Simulation summary

| Compound | Space group | Case | Method | Remark | Calculated energy band gap [eV] | expt. |
|---|---|---|---|---|---|---|
| TaWSe4 | P-6m2 | +1.5% uniaxial strain along [11-20], other dimensions held | PBE+D3(BJ) | - | 0.00 | - |
| AgCuAu | I4mm | at 16 GPa | GGA-PBE | - | 0.00 | - |
| MnC2O6 | P21/c | - | PBE+D3(BJ) | - | 1.68 | - |
| SnGe7 | Cm | +4.5% shear strain between [010] and [100] | GFN1-xTB (tight binding) | - | 0.00 | SnGe7 (alloy, Fd-3m): band gap = 0.49 eV (film, 4 K, photoluminescence peak) |
| Sn2NO | R-3m | - | r²SCAN | - | 0.00 | - |
| HfZrNbN3 | P-3m1 | P-3m1 order with 33% unlike pairs | SCAN | - | 0.00 | - |
| NbMoTe4 | Pmma | at 2 GPa | GGA-PBEsol | - | 0.00 | - |
| ordered GeS0.5Se0.5 | P21/m | +1.5% uniaxial strain along [010] | GW (G0W0 from PBE) | - | 1.22 | unstrained GeS0.5Se0.5 (alloy, Pnma): band gap = 1.28 eV (optical absorption) |
| BaIn2 | P4/nmm | - | GGA-PBE | - | 0.00 | - |
| Au4In7Bi | Amm2 | +2.4% biaxial strain in the (100) plane | RPBE | - | 0.00 | - |
| palladium | - | -2% biaxial strain in the (110) plane | revPBE | - | 0.00 | unstrained Pd (Fm-3m): band gap = 0 eV (a metal, no gap) |
| ordered BaZr0.5Ti0.5O3 | P4/mmm | - | revPBE | - | 1.91 | BaZr0.5Ti0.5O3 (alloy, Pm-3m): band gap = 3.3 eV (diffuse reflectance) |
| TaVO4 | P21/c | - | LAK | - | 0.31 | - |
| Ca4GeN4 | P21/c | +1.5% biaxial strain in the (010) plane | HSE | - | 2.41 | - |
| SrLaZnTaO6 | F-43m | - | GGA-PBE | - | 2.66 | - |
| CoNi3Si2 | P-3m1 | - | LDA | - | 0.00 | - |
| Cu2ScAlO4 | P-3m1 | - | HSE | - | 3.32 | - |
| ordered Cd0.75Zn0.25Se | P3m1 | -2.25% biaxial strain in the (0001) plane | PBE+D3(BJ) | - | 0.60 | - |
| ordered In0.5Al0.5P0.5As0.5 | Pmm2 | at 1 GPa | GW (G0W0 from LDA) | - | 1.34 | - |
| β-silver bismuth selenide | - | +1.6% biaxial strain in the (10-10) plane | BLYP | - | 0.19 | unstrained AgBiSe2 (P-3m1): band gap = 0.6 eV (at an unstated temperature) |
| Pt6ZnIn | P4/mmm | - | GGA-PBEsol | - | 0.00 | - |
| NbVO5 | Cm | at 4 GPa | r²SCAN | - | 1.90 | - |
| MgCdZn4O6 | Cm | - | r²SCAN | - | 1.22 | - |
| YSc6N7 | C2/m | +1% biaxial strain in the (010) plane | GGA-PBE | - | 0.00 | - |
| ZrSi2O6 | C222 | - | HSE06@PBE | - | 6.78 | - |
| Cs3ClBr2 | P-6m2 | - | HSE03 | - | 5.23 | - |
| aluminum antimonide | - | - | PBE+D3(BJ) | - | 1.21 | band gap = 1.6 eV |
| phosphorus triiodide | R-3 | at 2 GPa | HSE | - | 2.48 | - |
| MgSeO | R3 | - | HSE06@PBE | - | 2.36 | - |
| As2PCl | P3m1 | - | rev-vdW-DF2 | - | 0.00 | - |
| Si2N2O | Cmc21 | - | GGA-PBEsol | - | 4.95 | - |
| TiSn2S2Se4 | P3m1 | - | HSEsol | doubtful: the step to a band edge, which was taken from another method's bands, may not hold here | 0.48 | - |